compound & space group & case & theory & remark & result & experiment \\
\hline
tetragonal Nb2VPt & P42/mmc & spins alternating (100) planes & r2SCAN & - & D(E) averaged from about 0.4 eV below to about 0.4 eV above E_F 0.963 states/eV per atom; largest on-site spin moment 0.681 Bohr magnetons & - \\
trigonal Sr3Ag2Zn2Sb4 & P-3m1 & - & PET-OMAD-S (machine-learned potential) & - & bulk modulus K 46 GPa & - \\
HgCd6Se5Te2 & R3m & - & HSE06 & - & theoretical energy band gap 0.53 eV & - \\
monoclinic H2V2O5 & C2/m & +2.4% biaxial strain in the (001) plane & HSE06 & - & magnetic moment 0.22 μ_B/atom & - \\
hexagonal CeFe3B2 & P6/mmm & - & PET-OMat-S (machine-learned potential) & - & volume per atom 11.0 Å³ per atom & - \\
Y2PtPd3 & R-3m & - & MACE-MPA-0 (machine-learned potential) & - & bulk modulus K 127 GPa & - \\
tetragonal Sn2TiPbO6 & P4mm & - & GW (G0W0 from r²SCAN) & - & theoretical E_g^dir 3.441 eV & - \\
cubic InN & F-43m & at 15 GPa & r2SCAN & - & unit cell dimension a 4.855 Å; crystallographic density D_x 7.479 g cm⁻³; mean nearest-neighbor separation 2.102 Å; smallest first-neighbour distance of indium 2.102 Å; d_max from In to its first coordination shell 2.102 Å; relative volume variation -8.433 % & InN (3C, F-43m) at ambient pressure: a = 4.98 Å (298 K); InN (cubic, F-43m) at ambient pressure: density 6.97 g/cm³ (X-ray) \\
orthorhombic CdPb3SSe3 & Imm2 & Imm2 order with 50% unlike pairs & SevenNet-l3i5 (machine-learned potential) & - & volume per atom 28.6 Å³ per atom & - \\
orthorhombic CsGeI2Br & Pmmm & - & r2SCAN & doubtful & effective mass of electrons 0.20 m_e & - \\
BaNb7O9 & P4/mmm & - & HSE06 & - & theoretical energy band gap 0.00 eV & - \\
tetragonal NbRu5CoAl5 & I-4m2 & - & HSE06 & - & theoretical energy band gap 0.00 eV & - \\
Si4H8N2S2 & C2/c & - & r²SCAN+rVV10+SOC & - & hole effective mass (harmonic mean over directions) 4.159 m_e & - \\
Hf3In2 & R-3m & at 1 GPa & PBEsol & - & D(E) averaged from about 0.2 eV below to about 0.2 eV above E_F 0.964 states/eV per atom & - \\
trigonal Hf5SSe9 & P3m1 & - & HSE06+D3(BJ) & - & theoretical E_g^dir 2.047 eV & - \\
orthorhombic YSc2Sn4 & Immm & - & PBEsol & without LO-TO splitting & highest optical phonon frequency at Γ 234 cm-1 & - \\
triclinic Sn6H16O4P2 & P-1 & +1.5% biaxial strain in the (100) plane, other dimensions held & optB88-vdW & - & hole effective mass (harmonic mean over directions) 1.450 m_e & - \\
Ti2CoNiSi4 & Pm & - & r2SCAN & - & unit cell dimension a 4.958 Å; b 3.777 Å; c-axis length 5.952 Å; crystallographic density D_x 5.329 g cm⁻³; mean nearest-neighbor separation 2.393 Å; conventional-cell β 114.4 deg & - \\
Heusler TiRu2Al & Fm-3m & - & HISS & - & theoretical energy band gap 0.00 eV & - \\
rhombohedral Al7As3Bi4 & R3m & - & PBEsol & - & E_f -0.06 eV/atom & - \\
tetragonal Cu4AgAl5 & P4/mmm & -2.4% uniaxial strain along [110] & r2SCAN & doubtful: the k-mesh, or the interpolation on it, may be too coarse & elastic strain energy 2.136 meV/atom; uniaxial stress (tension positive) -1.695 GPa & - \\
tetragonal Ba2GdSbO6 & P4/mmm & P4/mmm order with 67% unlike pairs & PBEsol & - & volume per atom 15.3 Å³ per atom & - \\
Cl & Fmmm & - & PET-MAD-S 1.6+D3(BJ) (machine-learned potential) & doubtful: it relaxed to a cell whose proportions differ from the given one's by over 8% & volume per atom 28.2 Å³ per atom & Cl (Cmce): volume 27.53 Å³/atom (22 K, diffraction) \\
rhombohedral CaCu2Ga & R-3m & - & HSE06 & without LO-TO splitting & highest optical phonon frequency at Γ 222 cm-1 & - \\